When gahnite (ZnAl2O4) (ε_biax = +3.6% in the (111) plane) is calculated with rigid-ion Morse (force field), the volume is 9.8 Å³ per atom. Experiment gives unstrained ZnAl2O4 (Fd-3m) a volume of 9.44 Å³/atom (diffraction).
When tantalum vanadium lead silicide (Ta4V6PbSi) (#164) (lattice parameters set to Ta4V6GeSi values) is calculated with r2SCAN, the mean distance to the nearest neighbour is 2.564 Å and the mean distance from the Pb site to its 12 nearest neighbours is 2.782 Å.